First-principles data

HSE06 run on ordered ZnSe₀.₅Te₀.₅ in R3m finished: computed minimum direct energy gap = 1.534 eV [experimental value: ZnSe0.5Te0.5 (alloy, F-43m): band gap 2.3 eV]
HSE06 run on Na2SiSeO6 in R3, +2.25% biaxial strain in the (11-20) plane, other dimensions held finished: computed minimum direct energy gap = 4.964 eV, strain energy = 7.307 meV atom⁻¹, average in-plane stress (tensile positive) = 5.098 GPa
HSE06 run on AuBe5-type ZrNi5 in F-43m finished: spin polarization near EF = -12.58 %, highest spin moment of any atom = 0.993 μB
PBEsol run on Al₂TeSe₄ in I4/m, P = 1 GPa (remark: without LO-TO splitting) finished: top zone-centre optical mode = 406 cm⁻¹
evGW0@r2SCAN run on Rb₂AlH₅ in P4/mmm, keeping the Cs₂AlH₅ lattice finished: computed minimum direct energy gap = 5.188 eV
optPBE-vdW run on Pt2InGa in P4/mmm (remark: doubtful) finished: Fermi-surface average of vF = 7.188 10⁵ m/s
PBEsol run on Mg₂Zn₃S₄Te in R3m finished: formation energy per atom = -0.87 eV per atom
PBEsol run on ZrGe₅N₈ in R-3m finished: lowest q = 0 optical phonon frequency ν_opt (minus sign if imaginary) = 77.71 cm⁻¹
r²SCAN run on chalcopyrite MgSiP2 in I-42d, +1% uniaxial strain along [100] finished: atomic volume = 20.8 Å3/atom [experimental value: unstrained MgSiP2 (I-42d): volume 20.65 Å³/atom (diffraction)]
r²SCAN run on Al₆PAs₂Sb₃ in P3m1, under biaxial strain of +1.5% in the (0001) plane, other dimensions fixed finished: computed VBM–CBM gap = 0.65 eV
OFR2 run on BaAgCuAs₂ in I-4m2, keeping the BaMgCuAs₂ lattice finished: near-Fermi-level density of states (DOS, window half-width ≈ 0.2 eV) = 0.530 states/eV per atom
PET-OMat-S+D3(BJ) (machine-learned potential) run on Ba₆GeO₈ in Fm-3m finished: longitudinal acoustic velocity (polycrystalline average) = 4.855 km/s, polycrystalline shear wave velocity = 2.706 km/s, Debye temperature from elastic constants = 327.1 K
PET-MAD-S 1.6 (machine-learned potential) run on Nb₆CN₅ in P-31m finished: formation energy per atom = -1.23 eV per atom
HSE06 run on Rb2LiSb in F-43m finished: density = 3.623 g/cm³, nearest-neighbor distance averaged over all atoms = 3.546 angstrom, a = 8.190 angstrom, ⟨d⟩ from the Rb site to its 8 NNs = 3.546 angstrom
PET-MAD-S 1.6 (machine-learned potential) run on Sc₂HfCu₂ in P-3m1 (remark: without LO-TO splitting) finished: top zone-centre optical mode = 216 cm⁻¹
HSE06 run on MgZn₃S₂Se₂ in Pm finished: computed VBM–CBM gap = 2.88 eV